Volume: theory against experiment

### Nb3B3C (Cmcm)
| source | value | notes |
|---|---|---|
| PBE | 10.53 Å³/atom | calculated |
| r²SCAN+rVV10 | 10.44 Å³/atom | calculated |
| r2SCAN | 10.48 Å³/atom | calculated |
| lab | 10.47 Å³/atom | diffraction |

### defect chalcopyrite Hg2SnSe4 (I-4)
| source | value | notes |
|---|---|---|
| PBE | 30.06 Å³/atom | calculated |
| HSE06 | 29.24 Å³/atom | calculated |
| lab | 27.55 Å³/atom | diffraction |

### TiF2 (Fm-3m)
| source | value | notes |
|---|---|---|
| r²SCAN+U | 11.46 Å³/atom | calculated |
| r2SCAN | 11.34 Å³/atom | calculated |
| CHGNet 0.3.0 (machine-learned potential) | 11.65 Å³/atom | calculated |
| HSE06 | 11.44 Å³/atom | calculated |
| PBEsol | 11.03 Å³/atom | calculated |
| LDA | 10.52 Å³/atom | calculated |
| PBE | 11.64 Å³/atom | calculated |
| SevenNet-l3i5 (machine-learned potential) | 11.64 Å³/atom | calculated |
| lab | 11.42 Å³/atom | diffraction |

### ErRu2Si2 (I4/mmm)
| source | value | notes |
|---|---|---|
| PBEsol | 16.24 Å³/atom | calculated |
| r2SCAN | 16.29 Å³/atom | calculated |
| CHGNet 0.3.0 (machine-learned potential) | 16.53 Å³/atom | calculated |
| lab | 15.91 Å³/atom | diffraction |

### Lu6Ge4O17 (P2/c)
| source | value | notes |
|---|---|---|
| HSE06 | 13.69 Å³/atom | calculated |
| r2SCAN | 13.56 Å³/atom | calculated |
| lab | 13.47 Å³/atom | diffraction |

### antiperovskite Li3OBr (Pm-3m)
| source | value | notes |
|---|---|---|
| AFQMC on the volume (with the RPA's size correction) | 12.29 Å³/atom | calculated |
| WC | 12.56 Å³/atom | calculated |
| PBEsol | 12.2 Å³/atom | calculated |
| PET-OMAD-S+D3(BJ) (machine-learned potential) | 11.57 Å³/atom | calculated |
| r2SCAN | 12.35 Å³/atom | calculated |
| r²SCAN+rVV10 | 12.2 Å³/atom | calculated |
| LDA | 11.7 Å³/atom | calculated |
| PBE | 12.68 Å³/atom | calculated |
| lab | 13.35 Å³/atom | diffraction |

### In5Cl9 (R-3c)
| source | value | notes |
|---|---|---|
| PBEsol | 26.87 Å³/atom | calculated |
| r²SCAN+rVV10 | 26.78 Å³/atom | calculated |
| PET-OMAD-S (machine-learned potential) | 26.96 Å³/atom | calculated |
| PET-OMat-S (machine-learned potential) | 31.86 Å³/atom | calculated |
| lab | 28.01 Å³/atom | diffraction |

### C5H9NO3 (P21/c)
| source | value | notes |
|---|---|---|
| r²SCAN+rVV10 | 7.96 Å³/atom | calculated |
| lab | 8.62 Å³/atom | 295 K, diffraction |
| lab | 9.24 Å³/atom | 150 K, diffraction |

### Ba(IO3)2·H2O (P-1)
| source | value | notes |
|---|---|---|
| r²SCAN+rVV10 | 14.49 Å³/atom | calculated |
| r2SCAN | 14.98 Å³/atom | calculated |
| lab | 14.71 Å³/atom | diffraction |

### CsC10 (Im-3)
| source | value | notes |
|---|---|---|
| r2SCAN | 12.64 Å³/atom | calculated |
| lab | 12.42 Å³/atom | diffraction |

### glaserite-type K3LuV2O8
| source | value | notes |
|---|---|---|
| r²SCAN+SOC | 15.92 Å³/atom | calculated |
| HSE06 | 16.23 Å³/atom | calculated |
| r2SCAN | 15.93 Å³/atom | calculated |
| r²SCAN+D3(BJ)-ATM | 15.72 Å³/atom | calculated |
| SevenNet-0 (machine-learned potential) | 16.69 Å³/atom | calculated |
| PBEsol | 15.84 Å³/atom | calculated |
| PBE+U | 16.71 Å³/atom | calculated |
| PBE | 16.68 Å³/atom | calculated |
| lab | 16.07 Å³/atom | 293 K, diffraction |

### C4H9Cl2F3O3PSSb (P21/c)
| source | value | notes |
|---|---|---|
| r²SCAN+D3(BJ) | 13.28 Å³/atom | calculated |
| rVV10 | 13.3 Å³/atom | calculated |
| SevenNet-l3i5+D3(BJ) (machine-learned potential) | 13.32 Å³/atom | calculated |
| lab | 13.84 Å³/atom | 193 K, diffraction |

### gamma-CuMoO4
| source | value | notes |
|---|---|---|
| HSE06 | 13.11 Å³/atom | calculated |
| r²SCAN+U | 12.79 Å³/atom | calculated |
| r2SCAN | 12.74 Å³/atom | calculated |
| lab | 12.68 Å³/atom | diffraction |

### BaUO2(PO4)F (P21/c)
| source | value | notes |
|---|---|---|
| r2SCAN | 15.14 Å³/atom | calculated |
| lab | 14.86 Å³/atom | 193 K, diffraction |

### PtB (P63/mmc)
| source | value | notes |
|---|---|---|
| PBE | 11.15 Å³/atom | calculated |
| vdW-DF3-opt1 | 10.95 Å³/atom | calculated |
| HSE06 | 10.88 Å³/atom | calculated |
| PBEsol | 10.84 Å³/atom | calculated |
| LDA | 10.71 Å³/atom | calculated |
| optB88-vdW | 11.51 Å³/atom | calculated |
| r2SCAN | 11 Å³/atom | calculated |
| rev-vdW-DF2 | 11.11 Å³/atom | calculated |
| lab | 9.91 Å³/atom | diffraction |

### Ca5Pd6Ge6 (Im-3m)
| source | value | notes |
|---|---|---|
| r2SCAN | 19.87 Å³/atom | calculated |
| lab | 19.88 Å³/atom | 293 K, diffraction |